DFT-r2SCAN predicts that TiTa4Ge3 (I4/mcm) has a square root of the Fermi-surface average of v_F² of 4.56 10⁵ m/s, an unscreened plasma frequency along a of 2.43 eV, a plasma energy along the b direction of 2.43 eV and an ωp,c of 2.60 eV.
DFT-r2SCAN gives spinel MgIn2O4 (Fd-3m) a B0 of 148 GPa.
rev-vdW-DF2 predicts that YSnSi (Cmcm) has a formation energy per atom of -0.6 eV atom⁻¹.
DFT-r2SCAN predicts that MgZr3O (Cmcm) has an average volume per atom of 19 Å^3/atom.
In experiments on ZrO2 (P21/c), the band gap is 5.5 eV. DFT-HSE06 predicts that monoclinic ZrO2 has a computed bandgap energy of 5.2 eV.
DFT-r2SCAN gives NaBaMgGaSe2S2 (P-4) a shear modulus of 18.4 GPa and an E of 47.8 GPa.
DFT-r2SCAN gives BaNi3Ge2 (P63/mmc) a transport spin polarisation Pt (negative for minority spin) of 0.00 %, a smallest principal plasma frequency of 1.84 eV, an intraband plasma frequency maximised over crystal directions of 5.31 eV, a ρλ product of 13.7 10⁻¹⁶ Ω m², a best-axis resistivity scaling figure of merit ρ0 × λ of 9.9 10⁻¹⁶ Ω m² and a resistivity–mean free path product along the least favorable axis of 61.8 10⁻¹⁶ Ω m².
DFT-HSE06 gives TlPbZrTaO6 (Ama2) a computed direct band gap of 3.04 eV and a crystal density of 9.28 g cm⁻³.
r2SCAN+rVV10 predicts that RuOCl4 (I4) has an average volume per atom of 23 Å^3/atom.
DFT-r2SCAN gives K6Na2BaPdSc4O12 (P-1) a formation energy per atom of -2.4 eV atom⁻¹.
r2SCAN+U gives GdNi14O16 (P4/mmm) a B0 of 187 GPa.
DFT-r2SCAN predicts that ThIrSb (P63mc) has a net magnetic moment μ of 0.0 Bohr magnetons per atom.